Calculated properties

With DFT (r2SCAN), we obtain for hafnium replacing yttrium (8-fold site) in Y3SbO7 (Cmcm, orthorhombic) (substitution level 1/12) a max. atomic spin moment m_s of 0.194 Bohr magnetons.
Calculations on tavorite-type HFeSO5 with DFT-LDA (remark: not the ground state; doubtful: the moment doesn't fit the electron count, so bands are partly filled on this k-mesh) yield a max. atomic spin moment m_s of 3.602 Bohr magnetons. Experiment gives HFeSO5 (Pnma) an ordered moment of 4.55 μB (for Fe, 4.2 K, neutron powder diffraction).
With DFT (r2SCAN), we obtain for a (10-10) slab of LiPrGe (P-62m, hexagonal) (6.2 Å slab) (remark: doubtful: the cell isn't fully relaxed) a max. atomic spin moment m_s of 2.133 Bohr magnetons.
Calculations on spinel GeCu2O4 (I41/amd) with DFT (r2SCAN) (remark: not the ground state) yield a max. atomic spin moment m_s of 0.695 Bohr magnetons. When it is measured, the ordered moment is 0.89 μB (for Cu, roughly, at 2 K, by neutron diffraction, on a powder).
Calculations on hexagonal cesium vanadium trichloride with HISS (remark: not the ground state) yield a max. atomic spin moment m_s of 2.665 Bohr magnetons. Measurements on it find an ordered moment of 1.97 μB (CsNiCl3 type, for V).
With vdW-DF-cx, we obtain for a 2D form of Mg2MnCl6 a max. atomic spin moment m_s of 4.504 Bohr magnetons.
With PBEsol+U, we obtain for post-perovskite sodium nickel fluoride (remark: not the ground state) a max. atomic spin moment m_s of 1.829 Bohr magnetons. As measured, NaNiF3 (orthorhombic, Pnma) has an ordered moment of 2 μB (for Ni, 4.2 K).
With DFT (r2SCAN), we obtain for a (100) slab of Mg2MnSe3 (Imm2, orthorhombic) (8.4 Å slab) (remark: not the ground state) a max. atomic spin moment m_s of 4.431 Bohr magnetons.